First-principles data

| Crystal | Symmetry | Case | measured | Method | Remark | Atomic volume [A^3/atom] |
|---|---|---|---|---|---|---|
| RuAl (ruthenium aluminide) | P-6m2 | - | RuAl (Pm-3m): volume = 13.39 Å³/atom (diffraction) | DFT-PBE | - | 14.2 |
| K4Cl3Br | R-3m | - | - | DFT-r2SCAN | - | 32.3 |
| ordered AlP0.25As0.75 | Amm2 | - | - | SevenNet-l3i5 (machine-learned potential) | - | 22.7 |
| ordered PbGe0.25Sn0.75 | Cm | - | - | MACE-MPA-0 (machine-learned potential) | - | 37.4 |
| ScGaO3 | Pm-3m | - | - | MACE-MPA-0+D3(BJ) (machine-learned potential) | - | 10.6 |
| W3GeSi5 | Cm | -1.5% strain applied along the [010] axis | - | DFT (LDA) | - | 13.4 |
| Cu6PtNi | P4/mmm | - | - | vdW-DF-cx | - | 11.8 |
| Hf2ZrNbO8 | Pmm2 | -1.2% strain applied along the [001] axis | - | DFT-PBEsol | - | 10.6 |
| Co2GeSi | Pmn21 | - | - | DFT (LDA) | doubtful | 11.8 |
| Pt (platinum) | - | - | volume = 15.08 Å³/atom (diffraction) | SevenNet-0 (machine-learned potential) | - | 15.8 |
| Ru3Rh | P-6m2 | -0.5% (0001) biaxial strain | - | DFT-PBEsol | - | 13.2 |
| ZnSnO3 (zinc metastannate) | R3c | - | - | rigid-ion Morse (force field) | - | 11.0 |